Simulation summary

compound & symmetry & case & theory & result & experiment \\
\hline
neodymium vanadium germanide (NdVGe3) & P63/mmc, No. 194 & - & DFT (PBE) & cell length a 6.270 Å; c-axis lattice parameter 5.623 Å & a = 6.215, c = 5.64 Å (polycrystal, powder X-ray diffraction) \\
Mo-Ir-Cu compound Mo2IrCu & Pmm2, No. 25 & pressure: 8 GPa & DFT (PBEsol) & cell length a 2.678 Å; unit cell dimension b 4.321 Å; c-axis lattice parameter 4.711 Å; ρ 13.63 g/cc; mean nearest-neighbor separation 2.654 Å & - \\
Ni-Ga-Zn compound NiGaZn2 & P4/mmm, No. 123 & (001) plane strained biaxially by +1% & DFT (PBE) & cell length a 2.768 Å; c-axis lattice parameter 7.585 Å; ρ 7.405 g/cc; mean nearest-neighbor separation 2.588 Å; shortest Ni–X distance (X in the first shell) 2.527 Å; longest Ni bond length in the first coordination shell 2.768 Å & - \\
Ni-Fe compound NiFe & R-3m, No. 166 & - & DFT (PBEsol) & cell length a 2.469 Å; c-axis lattice parameter 12.21 Å; ρ 8.855 g/cc; mean nearest-neighbor separation 2.469 Å; shortest Fe–X distance (X in the first shell) 2.469 Å; longest Fe bond length in the first coordination shell 2.484 Å & NiFe (tetrataenite, P4/mmm): density = 8.275 g/cm³ (calculated from cell) \\
cobalt nickel silicide (CoNi3Si8) & Pm-3m, No. 221 & - & DFT (PBE) & cell length a 5.407 Å; ρ 4.828 g/cc; mean nearest-neighbor separation 2.329 Å & - \\
copper cadmium tin telluride (Cu2CdSnTe4) & I-42m, No. 121 & pressure: 1 GPa & DFT (PBEsol) & cell length a 6.162 Å; c-axis lattice parameter 12.20 Å; ρ 6.227 g/cc; mean nearest-neighbor separation 2.602 Å; shortest Te–X distance (X in the first shell) 2.538 Å; longest Te bond length in the first coordination shell 2.796 Å & Cu2CdSnTe4 (tetragonal, I-42m) at ambient pressure: a = 6.198, c = 12.256 Å, density = 6.1318 g/cm³ (calculated from lattice parameters, X-ray diffraction) \\
SnGe3S4 & Pm & - & DFT (PBEsol) & cell length a 3.903 Å; unit cell dimension b 7.699 Å; c-axis lattice parameter 5.509 Å; ρ 4.665 g/cc; mean nearest-neighbor separation 2.555 Å; cell angle beta (conventional cell) 91.60 degrees & - \\
barium calcium arsenide (BaCa2As2) & Cmc21, No. 36 & - & DFT (PBEsol) & cell length a 4.634 Å; unit cell dimension b 18.51 Å; c-axis lattice parameter 7.068 Å; ρ 4.025 g/cc; mean nearest-neighbor separation 3.000 Å & - \\
Ge2Al2Te5 & P-3m1, No. 164 & (0001) plane strained biaxially by +2.4% & rev-vdW-DF2 & cell length a 4.203 Å; c-axis lattice parameter 16.51 Å; ρ 5.505 g/cc; mean nearest-neighbor separation 2.885 Å; shortest Te–X distance (X in the first shell) 2.764 Å; longest Te bond length in the first coordination shell 3.043 Å & - \\
Ag-Cu-Sn compound Ag3Cu3Sn2 & Pm, No. 6 & (001) plane strained biaxially by +3% & DFT (PBEsol) & cell length a 5.223 Å; unit cell dimension b 4.654 Å; c-axis lattice parameter 5.485 Å; ρ 9.369 g/cc; mean nearest-neighbor separation 2.712 Å; shortest Sn–X distance (X in the first shell) 2.702 Å & - \\
Hf-Ni-Cu compound Hf2NiCu & Amm2, No. 38 & (001) plane strained biaxially by -1% & DFT (PBEsol) & cell length a 4.025 Å; unit cell dimension b 3.194 Å; c-axis lattice parameter 9.910 Å; ρ 12.49 g/cc; mean nearest-neighbor separation 2.596 Å; shortest Cu–X distance (X in the first shell) 2.540 Å & - \\
PbSi5Ge6 & C2, No. 5 & - & DFT (PBEsol) & cell length a 12.63 Å; unit cell dimension b 5.659 Å; c-axis lattice parameter 7.996 Å; ρ 4.798 g/cc; mean nearest-neighbor separation 2.417 Å; cell angle beta (conventional cell) 108.4 degrees & - \\
Ru-Fe-Al compound RuFeAl2 & P4/mmm, No. 123 & pressure: 6 GPa & DFT (PBE) & cell length a 2.924 Å; c-axis lattice parameter 5.828 Å; ρ 7.026 g/cc; mean nearest-neighbor separation 2.516 Å; shortest Fe–X distance (X in the first shell) 2.501 Å; longest Fe bond length in the first coordination shell 2.501 Å & - \\
ordered Ge0.5Si0.5O2 & Cc, No. 9 & (100) plane strained biaxially by -1% & DFT (r2SCAN) & cell length a 9.118 Å; unit cell dimension b 4.786 Å; c-axis lattice parameter 8.688 Å; ρ 3.175 g/cc; mean nearest-neighbor separation 1.631 Å; shortest O–X distance (X in the first shell) 1.598 Å & - \\
BaNi2PAs & P4mm, No. 99 & +0.8% [110] uniaxial strain & DFT (PBE) & cell length a 3.974 Å; c-axis lattice parameter 6.175 Å; ρ 6.139 g/cc; mean nearest-neighbor separation 2.520 Å; shortest Ba–X distance (X in the first shell) 3.321 Å; longest Ba bond length in the first coordination shell 3.974 Å & - \\
wurtzite tin carbide & - & - & DFT (PBE) & cell length a 3.591 Å; c-axis lattice parameter 5.880 Å; ρ 6.611 g/cc; mean nearest-neighbor separation 2.199 Å; shortest C–X distance (X in the first shell) 2.199 Å; longest C bond length in the first coordination shell 2.209 Å & - \\
CoVO2F4 & P31 & - & PBE+U & cell length a 5.311 Å; c-axis lattice parameter 13.26 Å & - \\
In3P2As & P3m1, No. 156 & (0001) plane strained biaxially by -1.5% & DFT-LDA & cell length a 4.103 Å; c-axis lattice parameter 10.30 Å; ρ 5.319 g/cc; mean nearest-neighbor separation 2.524 Å; shortest As–X distance (X in the first shell) 2.558 Å; longest As bond length in the first coordination shell 2.597 Å & - \\
Ti-Ta-W-Mo compound TiTaWMo & Cmm2, No. 35 & (010) plane strained biaxially by +0.8% & DFT-LDA & cell length a 3.192 Å; unit cell dimension b 4.480 Å; c-axis lattice parameter 8.831 Å; ρ 13.37 g/cc; mean nearest-neighbor separation 2.698 Å; shortest Ta–X distance (X in the first shell) 2.751 Å & - \\
GaAl2BN4 & Pm & - & DFT (PBE) & cell length a 4.276 Å; unit cell dimension b 3.000 Å; c-axis lattice parameter 6.011 Å; ρ 4.103 g/cc; mean nearest-neighbor separation 1.753 Å & - \\
lead tin selenide (Pb4SnSe5) & I4/mmm, No. 139 & (001) plane strained biaxially by -3% & DFT (PBEsol) & cell length a 4.164 Å; c-axis lattice parameter 30.52 Å; ρ 8.425 g/cc; mean nearest-neighbor separation 2.945 Å; shortest Pb–X distance (X in the first shell) 2.945 Å; longest Pb bond length in the first coordination shell 3.102 Å & - \\
TiSSe & - & sheet, +2.4% in-plane uniaxial strain perpendicular to the shortest lattice vector & DFT (r2SCAN) & cell length a 3.472 Å; unit cell dimension b 6.191 Å; mean nearest-neighbor separation 2.464 Å; thickness t measured between outermost atomic centres 3.067 Å; shortest Se–X distance (X in the first shell) 2.571 Å; longest Se bond length in the first coordination shell 2.581 Å & - \\
niobium subcarbide & P-3m1, No. 164 & pressure: 12 GPa & DFT (PBE) & cell length a 3.087 Å; c-axis lattice parameter 4.907 Å; ρ 8.110 g/cc; mean nearest-neighbor separation 2.172 Å; shortest Nb–X distance (X in the first shell) 2.172 Å; longest Nb bond length in the first coordination shell 2.172 Å & Nb2C (Mo2C type, P-3m1) at ambient pressure: density = 7.85 g/cm³ (x-ray); Nb2C (Mo2C type, pseudohexagonal, P-3m1) at ambient pressure: a = 3.128, c = 4.974 Å \\
iron chromium oxide (FeCrO3) & R32, No. 155 & - & DFT (PBE) & cell length a 5.011 Å; c-axis lattice parameter 13.68 Å; ρ 5.219 g/cc; mean nearest-neighbor separation 1.950 Å & FeCrO3 (R-3c): density = 5 g/cm³ \\